Computed values

Within HSE, rock-salt CaSe (space group Fm-3m) (at 1 GPa) is found to have a calculated min. direct gap of 3.971 eV. In experiments on CaSe (NaCl type, Fm-3m) at ambient pressure, the smallest direct gap is 4.9 eV (single crystal, 2 K, direct gap at X point).

Within HSE06@PBE, cubic trilithium antimonide (+1.6% biaxial strain in the (001) plane) is found to have a calculated min. direct gap of 2.929 eV. As measured, Li3Sb (Fm-3m) has a smallest direct gap of 3.1 eV (film, optical).

Within HSE06@PBE, LiZnAs (space group F-43m) (on the lattice of LiZnP) is found to have a calculated min. direct gap of 2.221 eV. As measured, unstrained LiZnAs (F-43m) has a band gap of 1.51 eV.

Within LAK, loellingite iron diarsenide (at 10 GPa) is found to have a calculated min. direct gap of 0.911 eV.

ZnCS3 (space group R-3c) was studied in PBE+D3(BJ), where its calculated min. direct gap equals 1.086 eV.

B3 zinc monoxide was studied in GW (G₀W₀@PBE), where its calculated min. direct gap equals 1.813 eV. Measurements on it find a band gap of 3.27 eV (zinc blende).

cubic dirubidium selenide was studied in GW (G₀W₀@PBEsol), where its calculated min. direct gap equals 3.712 eV.

ringwoodite (dimagnesium silicate) was studied in PBE+D3, where its calculated min. direct gap equals 5.079 eV. Experimentally, Mg2SiO4 (forsterite, Pnma) has a band gap of 8.8 eV (298 K, approximate value).

Within PBE0, TiSiC2 (space group R3m) (+1% biaxial strain in the (0001) plane) is found to have a calculated min. direct gap of 2.954 eV.

Within mBJ, β-SrCN2 (space group R-3m) (-0.8% biaxial strain in the (0001) plane) is found to have a calculated min. direct gap of 5.582 eV.

the yttrium scandium indium nitride YScIn₂N₄ (space group R-3m) was studied in r²SCAN, where its calculated min. direct gap equals 2.374 eV.

the hafnium platinum silicide HfPtSi (space group F-43m) (-1.5% biaxial strain in the (111) plane) was studied in PBE0@PBE, where its calculated min. direct gap equals 3.308 eV.

Zn2STe (space group P3m1) (-2% biaxial strain in the (0001) plane) was studied in GGA-PBE, where its calculated min. direct gap equals 0.218 eV.

GaAl2PAs2 (space group I-4m2) was studied in GGA-PBE, where its calculated min. direct gap equals 1.274 eV.

Within GGA-PBE, cubic zinc telluride is found to have a calculated min. direct gap of 1.283 eV. When it is measured, the band gap is 2.26 eV.

Within HSE06@PBE, ordered Ga₀.₅Al₀.₅Sb (space group P-4m2) is found to have a calculated min. direct gap of 1.173 eV.